DFT-r2SCAN predicts that rhombohedral Ca2Rh3Ga (R-3m, rhombohedral) has a volume per atom of 17.7 A^3/atom. DFT-r2SCAN gives tetragonal Sr3Ga2O6 (I4/mmm, tetragonal) a volume per atom of 13.6 A^3/atom. r²SCAN+rVV10 predicts that cubic CaHg2Cd (Fm-3m, cubic) has a volume per atom of 23.0 A^3/atom. DFT-r2SCAN gives cubic Ba2ZnWO6 (Fm-3m, cubic) a volume per atom of 13.4 A^3/atom. In experiments on it, the volume is 13.37 Å³/atom (diffraction).